Calculated properties

r2SCAN+D3(BJ) predicts that WHf₂ZrS₅Se₃ [Pm] has a formation energy of -1.29 eV/atom.
DFT-PBE gives TaNb₃N₄ [Pmm2] (remark: doubtful: it includes the strain energy of another functional's geometry) a formation energy of -1.16 eV/atom.
DFT-PBEsol gives HgMg₂S₂Se [Imm2] a formation energy of -0.96 eV/atom.
MACE-MPA-0 (machine-learned potential) gives Sn₂SO₅ [C2/m] a formation energy of -1.51 eV/atom.
DFT-r2SCAN predicts that Sn₂C₅Si [P3m1] has a formation energy of 1.10 eV/atom.
SevenNet-l3i5 (machine-learned potential) predicts that LuIn₂GaO₆ [R3] has a formation energy of -2.12 eV/atom.
rev-vdW-DF2 gives Sn₂Pb₄C₃Ge₃ [P3m1] a formation energy of 0.81 eV/atom.
In experiments on CuZr2 (I4/mmm), the formation enthalpy is -33 kJ/mol (by calorimetry). MACE-MPA-0 (machine-learned potential) predicts that CuZr2 [I4/mmm] has a formation energy of -0.14 eV/atom.
PET-OMat-S (machine-learned potential) gives CdSnSeTe [P3m1] a formation energy of -0.36 eV/atom.
MS2 predicts that Pt₄GeSi₃ [R3m] (remark: doubtful: it includes the strain energy of another functional's geometry) has a formation energy of -0.38 eV/atom.
PET-OMat-S (machine-learned potential) predicts that CoNiCu₂ [P3m1] has a formation energy of 0.03 eV/atom.
optB88-vdW predicts that SnCuO2 [P4mm] has a formation energy of -0.95 eV/atom.
PW91 predicts that SnSi6C3 [Cm] (remark: doubtful: it includes the strain energy of another functional's geometry) has a formation energy of 0.47 eV/atom.
DFT (LDA) gives IrNi3Si4 [Pm] (remark: doubtful: it includes the strain energy of another functional's geometry) a formation energy of -0.63 eV/atom.
DFT-r2SCAN predicts that AgCu₂Al [P-6m2] (remark: doubtful: it includes the strain energy of another functional's geometry) has a formation energy of -0.03 eV/atom.
In experiments on CuSe (P63/mmc), the formation enthalpy is -39.6 kJ/mol, or -0.205 eV per atom (at 298 K, by calorimetry). PBE+D3(BJ) gives CuSe (copper(II) selenide) [P4/nmm] a formation energy of -0.03 eV/atom.